{"compound": "tetragonal BaTiO₃", "system": "under biaxial strain of -1% in the (001) plane", "method": "PET-OMat-S (machine-learned potential)", "volume [Å³/atom]": 14, "experimental value": "unstrained BaTiO3 (P4mm): volume = 12.86 Å³/atom (diffraction)"}
{"compound": "rhombohedral BiI₃", "space_group": "R-3, no. 148", "method": "PBE+D3(BJ)", "lowest optical phonon at the zone centre (negative if imaginary) [cm⁻¹]": 34.23, "mean electronic relative permittivity": 6.812, "long-wavelength refractive index (mean over directions)": 2.610, "birefringence (extraordinary less ordinary index)": -0.256, "experimental value": "electronic permittivity = 6.4 (along c), refractive index = 3.13 (single crystal, at 1000 nm), size of the birefringence = 0.22 (single crystal, at 1200 nm, 295 K, uniaxial negative)"}